First-principles data

MS2 run on AlGaIn2Sb2As2 in Pmm2, No. 25, (2+2) SL (remark: doubtful: it includes the strain energy of another functional's geometry) finished: formation enthalpy = -0.2 eV per atom
SevenNet-0 (machine-learned potential) run on AlInYN3 in P3m1, No. 156 finished: formation enthalpy = -0.8 eV per atom
DFT (PBE) run on Si2TeS3 in C2 finished: atomic volume = 27 Å³ per atom
DFT (PBEsol) run on MgLi2GeO4 in C2/m, No. 12 finished: a = 9.775 Å, b = 2.907 Å, lattice parameter c = 5.061 Å, theoretical density = 4.114 g/cc, nearest-neighbor distance averaged over all atoms = 1.963 Å, conventional unit-cell parameter β = 101.2 °
HSE03 run on WSeTe, sheet, two layers, turned 180°, Se over Te finished: computed min. direct gap = 1.024 eV
PET-MAD-S 1.6 (machine-learned potential) run on TiPtSe2Te2 in P3m1, 1 + 1 superlattice finished: C44 = 11.41 GPa, Voigt-Reuss-Hill Poisson ratio ν_VRH = 0.260, longitudinal wave speed c_L in a polycrystal = 2.800 km/s, polycrystalline transverse sound velocity = 1.595 km/s, Debye temperature (elastic) = 180.0 K
MACE-MPA-0 (machine-learned potential) run on NbTaC2 in P-6m2, No. 187 finished: Hill shear modulus = 84.26 GPa, E_VRH = 231.9 GPa, C11 = 454.7 GPa, C12 = 229.3 GPa, C13 = 209.8 GPa, C33 = 612.1 GPa
DFT (PBE) run on MoO3 in P4/nmm finished: formation enthalpy = -1.9 eV per atom; vs experimental value: MoO3 (Pnma): formation enthalpy -745.3 kJ/mol (298 K, Kubaschewski thermochemical tables)